* Cl2 Cu1 Li1 [R-3m]: PW91 volume 17.1 Å³ per atom
* NbW [Pm-3m]: GGA-PBEsol density of states within about 0.2 eV of the Fermi level 0.582 states/eV per atom, mean Fermi velocity 8.252 10⁵ m/s, shear modulus (Hill average) 87.45 GPa, Young's modulus (Hill average) 234.9 GPa, elastic constant C11 400.9 GPa, elastic constant C12 173.6 GPa
* Al3 Co2 Ni1 [P-3m1]: GGA-PBE density 6.020 g/cm³, mean distance to the nearest neighbour 2.476 Å, lattice constant a 4.061 Å, lattice constant c 4.973 Å, mean distance from the Co site to its 8 nearest neighbours 2.484 Å
* N2 Sn1 Ti1 [R-3m]: GGA-PBEsol density of states within about 0.2 eV of the Fermi level 0.175 states/eV per atom, mean Fermi velocity 2.875 10⁵ m/s
* SrTiO3 [R3m], +1.5% biaxial strain in the (11-20) plane: rev-vdW-DF2 volume 12.4 Å³ per atom; vs expt.: unstrained SrTiO3 (Pm-3m): volume = 11.85 Å³/atom (diffraction)
* GeVCSn [P3m1]: PET-OMat-S (machine-learned potential) lowest optical phonon at the zone centre (negative if imaginary) 49.31 cm⁻¹
* MnNi3F8 [P2/m], -2.4% biaxial strain in the (001) plane: GGA-PBEsol longest distance from F to its first shell of neighbours 2.060 Å, strain normal to the (001) plane 3.397 %
* Al3 As2 Ga1 Sb2 [P3m1]: GGA-PBEsol formation energy -0.20 eV per atom